First-principles data

Task: estimate the DFT-PBEsol result for CaGeF6 (space group Fm-3m).
Answer: Poisson's ratio (Hill average) 0.320

Task: estimate the OFR2 result for rhombohedral ordered In$_{0.2}$Al$_{0.8}$P$_{0.2}$As$_{0.8}$ (space group R3m, no. 160).
Answer: theoretical band gap 1.0 eV

Q: What does DFT-PBEsol give for tetragonal ZnNiPtTi (space group I$\bar{4}$m2, no. 119) (-2.25% uniaxial strain along [100])?
A: The theoretical band gap is 0.0 eV.

Task: estimate the DFT (r2SCAN) result for tetragonal InCuGeS$_{4}$ (space group I$\bar{4}$, no. 82).
Answer: formation energy -0.6 eV/atom

Q: What does HISS give for PbN3Cl (space group P21/m) (+2.4% uniaxial strain along [001], other dimensions held)?
A: The theoretical smallest direct gap is 4.201 eV.

Task: estimate the DFT (r2SCAN) result for cubic Ir$_{3}$Cr (space group Pm$\bar{3}$m, no. 221) (-1.5% biaxial strain in the (110) plane).
Answer: lowest optical phonon at the zone centre (negative if imaginary) 126.9 cm⁻¹

Task: estimate the SevenNet-l3i5 (machine-learned potential) result for monoclinic Pb$_{4}$MgSe$_{5}$ (space group C2/m, no. 12).
Answer: lowest optical phonon at the zone centre (negative if imaginary) 34.38 cm⁻¹

Task: estimate the hybrid DFT (HSE06) result for tetragonal B$_{3}$As$_{2}$Sb (space group I$\bar{4}$m2, no. 119) (at 5 GPa).
Answer: theoretical smallest direct gap 1.525 eV

Task: estimate the HSE06+BSE result for monoclinic BiPbO$_{2}$F (space group P2$_{1}$/m, no. 11) (-0.75% uniaxial strain along [001]).
Answer: refractive index at 589 nm with excitons 2.425

Task: estimate the DFT-PBEsol result for monoclinic Zn$_{2}$HgBeMg$_{2}$S$_{6}$ (space group C2, no. 5).
Answer: static dielectric constant 9

Q: What does DFT (LDA) give for tetragonal CuHfSc$_{2}$ (space group P4/mmm, no. 123) (+1% uniaxial strain along [001], other dimensions held)?
A: The density of states within about 0.2 eV of the Fermi level is 0.993 states/eV per atom and the mean Fermi velocity is 2.866 10⁵ m/s.

Task: estimate the DFT (r2SCAN) result for cubic FeAlSr$_{6}$O$_{2}$ (space group Fm$\bar{3}$m, no. 225) (-1.5% uniaxial strain along [111]) (remark: doubtful).
Answer: uniaxial stress, positive in tension -1.092 GPa

Task: estimate the rVV10 result for Cr2CP2 (space group R-3m).
Answer: density of states within about 0.2 eV of the Fermi level 0.882 states/eV per atom, shear modulus (Hill average) 73.43 GPa, Young's modulus (Hill average) 193.2 GPa, Poisson's ratio (Hill average) 0.315, longitudinal speed of sound in a polycrystal 7.223 km/s and transverse speed of sound in a polycrystal 3.751 km/s

Q: What does DFT (r2SCAN) give for Cs5HBrF3 (space group Cm)?
A: The density is 4.132 g/cm³, the mean distance to the nearest neighbour is 3.025 Å, the lattice constant a is 14.51 Å, the lattice constant b is 4.436 Å, the lattice constant c is 11.39 Å and the β of the conventional cell is 118.4 °.

Q: What does SCAN give for trigonal ordered In$_{0.5}$Ga$_{0.5}$Bi (space group P3m1, no. 156)?
A: The volume is 35 Å³/atom.

Q: What does DFT (r2SCAN) give for orthorhombic TiWSiGe$_{3}$ (space group Amm2, no. 38)?
A: The volume is 15 Å³/atom.

Q: What does r²SCAN+D3(BJ) give for Ti2SnSSe5 (space group P3m1)?
A: The density is 5.150 g/cm³, the mean distance to the nearest neighbour is 2.573 Å, the lattice constant a is 3.627 Å, the lattice constant c is 18.16 Å and the mean distance from the Ti site to its 6 nearest neighbours is 2.543 Å.

Q: What does DFT (r2SCAN) give for hexagonal LiO (+2% biaxial strain in the (11-20) plane)?
A: The lowest optical phonon at the zone centre (negative if imaginary) is 116.1 cm⁻¹, the mean electronic relative permittivity is 2.846 and the long-wavelength refractive index (mean over directions) is 1.687.

Q: What does DFT (r2SCAN) give for rhombohedral Ge$_{3}$Si$_{11}$ (space group R3m, no. 160)?
A: The lowest optical phonon at the zone centre (negative if imaginary) is 55.99 cm⁻¹, the mean lattice thermal conductivity at 300 K is 68.46 W/(m K), the lattice thermal conductivity across the c axis at 300 K is 77.92 W/(m K), the lattice thermal conductivity along the c axis at 300 K is 49.52 W/(m K) and the mean lattice thermal conductivity at 300 K with a single isotope of each element is 77.33 W/(m K).

Q: What does HISS give for WP2 (space group Cmc21) (+1% biaxial strain in the (001) plane)?
A: The theoretical band gap is 0.0 eV.
Measurements on unstrained WP2 (Cmc21) find a band gap of 0 eV (a metal, no gap).

Task: estimate the hybrid DFT (HSE06) result for cubic CuRuHf$_{2}$ (space group Fm$\bar{3}$m, no. 225).
Answer: formation energy -0.5 eV/atom

Q: What does optB88-vdW give for rhombohedral ordered W$_{0.5}$Mo$_{0.5}$ (space group R3, no. 146)?
A: The density of states within about 0.2 eV of the Fermi level is 0.446 states/eV per atom.

Task: estimate the DFT (r2SCAN) result for orthorhombic RuWV$_{4}$ (space group Cmmm, no. 65) (-3% biaxial strain in the (001) plane, other dimensions held).
Answer: density of states within about 0.2 eV of the Fermi level 0.450 states/eV per atom, energy relative to the unstrained cell 45.61 meV/atom and mean in-plane stress, positive in tension -19.34 GPa

Task: estimate the PET-OMAD-S (machine-learned potential) result for trigonal ordered In$_{0.25}$Al$_{0.75}$Sb$_{0.25}$As$_{0.75}$ (space group P3m1, no. 156).
Answer: lowest optical phonon at the zone centre (negative if imaginary) 41.49 cm⁻¹